Calculated properties

InGa4AlNAs5 (Cm) was studied in PET-OMat-S (machine-learned potential), where its K0 equals 65 GPa. As measured, BAs (zinc blende, F-43m) at ambient pressure has a bulk modulus of 148 GPa. Within AFQMC, cubic boron arsenide (F-43m) (3 GPa) is found to have a K0 of 158 GPa.